DFT results

NbV3O8 (space group Cmmm), +2.25% [001]/[100] shear strain
functional: GGA-PBE
computed band gap: 0.00 eV

PbGeSi2O8 (space group P3m1)
functional: HSE
computed band gap: 2.55 eV

cubic PbTiO3 (space group Pm-3m), started as Pm-3m
functional: GGA-PBE
computed band gap: 1.64 eV

ordered PtGe0.25Si0.75 (space group Cmc2_1), -0.5% biaxial strain parallel to (001)
functional: GGA-PBE
computed band gap: 0.00 eV

beta-Si3N4, +0.5% [0001] uniaxial strain
functional: PBE0@PBE
computed band gap: 6.31 eV
expt.: unstrained Si3N4 (amorphous): band gap 5.0 eV (298 K)

ZB InP
functional: GW (G₀W₀@LDA)
computed band gap: 1.27 eV
expt.: band gap 1.35 eV (300 K)

ordered Sc0.6Al0.4N (space group I4/mmm)
functional: GGA-PBE
computed band gap: 0.29 eV

NbMoSSe3 (space group P3m1)
functional: optB88-vdW
computed band gap: 0.00 eV

Pb2ScNbO6 (space group P4/mmm), same cell size and shape as Ca2ScNbO6
functional: vdW-DF-cx
computed band gap: 1.25 eV
expt.: unstrained Pb2ScNbO6 (alloy, Pm-3m): band gap 3.2 eV (optical absorption edge)

Mg2LaPt9 (space group R-3m)
functional: GGA-PBEsol
computed band gap: 0.00 eV

InSe, atomically thin sheet
functional: GGA-PBE
computed band gap: 1.39 eV

hexagonal diamond Si (space group P63/mmc), +2.4% uniaxial strain along [1-100]
functional: LDA
remark: doubtful: the gap is so narrow that the bands may be crossed or inverted
computed band gap: 0.06 eV
expt.: unstrained Si (4-layer polytype, P63/mmc): band gap 1.2 eV (optical transmission)

LaYCo4P4 (space group C2/m), in the ferromagnetic phase
functional: GGA-PBE
computed band gap: 0.00 eV

CdO (space group Fm-3m)
functional: PBE+D3(BJ)
computed band gap: 0.00 eV
expt.: optical gap 2.5 eV

Sr2ZrSnS6 (space group P-3m1)
functional: GGA-PBEsol
computed band gap: 0.54 eV

anti-K2NiF4-type Ba4As2O, +1.6% biaxial strain parallel to (100)
functional: HSE06@PBE
computed band gap: 1.26 eV

Si2N2O (space group Cmc2_1), -1% [001] uniaxial strain
functional: HSE06@PBE
computed band gap: 6.57 eV

ordered Sc0.75Al0.25N (space group Cmmm), -0.8% biaxial strain parallel to (001)
functional: HSEsol
computed band gap: 1.15 eV

TaWO4 (space group Cmmm), +2% biaxial strain parallel to (001)
functional: GGA-PBEsol
computed band gap: 0.00 eV

MgHg4O5 (space group R3m)
functional: LDA
computed band gap: 0.00 eV

rock salt RbBr, P = 1 GPa
functional: PW91+SOC
computed band gap: 4.29 eV
expt.: RbBr (Fm-3m) at ambient pressure: optical gap 6.6 eV (lowest absorption peak)

BaBi2Te4, atomically thin sheet, same cell size and shape as PbBi2Te4
functional: GGA-PBEsol
computed band gap: 1.22 eV

BiInO3 (space group R32)
functional: PBE0@PBE
computed band gap: 3.52 eV

TiIr2PtSi4 (space group Pm), -2% [010] uniaxial strain
functional: GGA-PBEsol
computed band gap: 0.00 eV